Computed values

We ran PBEsol on layered perovskite distrontium ruthenate (biaxially strained by -4.5% in the (001) plane) and found that its density of states within about 0.2 eV of the Fermi energy is 0.336 states/eV per atom, its E_strain is 76.62 meV per atom and its average in-plane stress (σxx + σyy)/2 (tensile > 0) is -22.95 GPa.
We ran PBEsol on WMo3S3Te5 (space group Pm) (biaxially strained by -0.8% in the (001) plane) and found that its reciprocal of the direction-averaged inverse hole effective mass is 1.989 m0.
When Ba2CeMoSe6 (space group P4/mmm) is calculated with LAK, the density of states within about 0.2 eV of the Fermi energy is 0.524 states/eV per atom.
When Ta2O5 (tantalum pentoxide) (space group I4/mmm) is calculated with r²SCANh, the calculated energy band gap is 2.9 eV. In the lab, Ta2O5 (phase not stated) shows a band gap of 4.0 eV (n-type).
When BaAs2 (space group P6/mmm) (at the lattice parameters of BaSi2) is calculated with PBEsol, the nearest-neighbor distance averaged over all atoms is 2.729 Å and the average of the 3 shortest interatomic distances from the As site is 2.370 Å.
When Bi2Sb4SeTe8 (space group Cm) (biaxially strained by +3% in the (100) plane) is calculated with PBE+D3(BJ) (remark: doubtful: the gap is so narrow that the bands may be crossed or inverted), the calculated minimum direct energy gap is 0.140 eV.
We ran PBE on K2AgBi (space group Cmcm) (+0.75% uniaxial strain along [100]) and found that its atomic volume is 37 Å3/atom. When unstrained K2AgBi (C2221) is measured, the volume is 35.01 Å³/atom (diffraction).
We ran MACE-MPA-0 (machine-learned potential) on HfZrVN3 (space group Imm2) and found that its Voigt–Reuss–Hill shear modulus is 124.1 GPa, its E_VRH is 318.0 GPa, its Poisson's ratio (Voigt–Reuss–Hill average) is 0.281, its isotropic aggregate VP is 6.744 km s⁻¹, its transverse acoustic velocity vT in polycrystalline form is 3.722 km s⁻¹ and its Debye temperature (elastic) is 551.9 K.
When MgZn5S4Te2 (space group P3m1) (biaxially strained by +4.5% in the (0001) plane) is calculated with PBEsol, the strain component in the direction normal to (0001) is -2.605 %.
We ran PBE+U on Ba3ZnMnO6 (space group R-3c) and found that its unit cell dimension a is 10.20 Å and its lattice parameter c is 11.26 Å.
When fluorite zirconia (at a pressure of 6 GPa) is calculated with GW (G0W0 from PBEsol), the calculated energy band gap is 4.9 eV. In experiments on ZrO2 (cubic fluorite, Fm-3m) at ambient pressure, the band gap is 5.8 eV (indirect).
We ran PBE on V2O5 (vanadium pentoxide) (space group Cmmm) (at the lattice parameters of Ta2O5) and found that its density of states within about 0.2 eV of the Fermi energy is 0.308 states/eV per atom.
We ran r2SCAN on HgTe (mercury telluride) (space group P6_3/mmc) (remark: doubtful: it includes the strain energy of another functional's geometry) and found that its formation energy from the elements is 0.0 eV atom⁻¹. As measured, HgTe (F-43m) has a formation enthalpy of -33.9 kJ/mol (298 K).
We ran PBE on Ti2Ni2GeSi3 (space group Pm) (biaxially strained by +1% in the (001) plane) and found that its unit cell dimension a is 5.970 Å, its lattice parameter b is 2.933 Å, its lattice parameter c is 6.519 Å, its calculated density is 5.382 g/cm3, its nearest-neighbor distance averaged over all atoms is 2.425 Å and its minimum first-shell distance around Ti is 2.586 Å.
We ran optB88-vdW on TiNbAlC (space group P-6m2) (-1% biaxial strain in the (0001) plane) and found that its atomic volume is 14 Å3/atom.
When Te2MoO9 (space group Cmmm) is calculated with PBE, the atomic volume is 16 Å3/atom.
When Zr6GaSn (space group P-6m2) is calculated with PET-OMat-S (machine-learned potential) (remark: without LO-TO splitting), the top zone-centre optical mode is 209 cm^-1.
When HfZrSi2O8 (space group I-4m2) is calculated with HSE06, the calculated energy band gap is 6.6 eV.
When a 2D slab of InGaSe2 is calculated with HSE06@PBE (remark: doubtful), the electron affinity is 3.8 eV.
When B2NP (space group C2/m) is calculated with rVV10 (remark: without LO-TO splitting), the top zone-centre optical mode is 1216 cm^-1.
We ran PET-OMAD-S (machine-learned potential) on PtGe4Se3Te2 (space group R3m) (remark: without LO-TO splitting) and found that its top zone-centre optical mode is 213 cm^-1.
We ran PBEsol on GaAlAs2 (space group P3m1) (biaxially strained by +3% in the (0001) plane) and found that its reciprocal of the direction-averaged inverse hole effective mass is 0.128 m0, its E_strain is 19.71 meV per atom and its average in-plane stress (σxx + σyy)/2 (tensile > 0) is 4.383 GPa.
When InGaSbN3 (space group I4mm) is calculated with PBE, the formation energy from the elements is 0.5 eV atom⁻¹.
We ran PBE0@PBE on β-Ge3N4 (space group P63/m) (started as P63/m) and found that its calculated minimum direct energy gap is 4.051 eV.
We ran SevenNet-0 (machine-learned potential) on HfSi5N8 (space group Pm) and found that its bulk modulus B is 199 GPa.
We ran PBE on LiScCu2O4 (space group P4/mmm) and found that its atomic volume is 11 Å3/atom.
We ran MACE-MPA-0 (machine-learned potential) on ScInN2 (space group R-3m) (biaxially strained by +1% in the (0001) plane) and found that its minimum optical phonon frequency ω_min at the Γ point (imaginary modes negative) is 86.47 cm^-1.
When Sb (space group Im-3m) is calculated with PBE+D3(BJ), the bulk modulus B is 70 GPa. In experiments on Sb (R-3m), the bulk modulus is 38.3 GPa (298 K, isothermal).
We ran PBEsol on PbSiGe2 (space group R3m) and found that its density of states within about 0.2 eV of the Fermi energy is 0.161 states/eV per atom and its ⟨vF⟩ is 6.126 10⁵ m/s.
When Ba2SrTi3O9 (space group Cmmm) is calculated with r2SCAN, the atomic volume is 13 Å3/atom.
When Ni3Cu (space group Cmmm) is calculated with PBE, the calculated density is 8.858 g/cm3, the nearest-neighbor distance averaged over all atoms is 2.433 Å, the unit cell dimension a is 2.575 Å, the lattice parameter b is 4.177 Å, the lattice parameter c is 8.353 Å and the shortest interatomic distance involving Ni is 2.426 Å.
We ran r2SCAN on TiRu3O8 (space group Immm) (-0.8% biaxial strain in the (001) plane) and found that its atomic volume is 10 Å3/atom.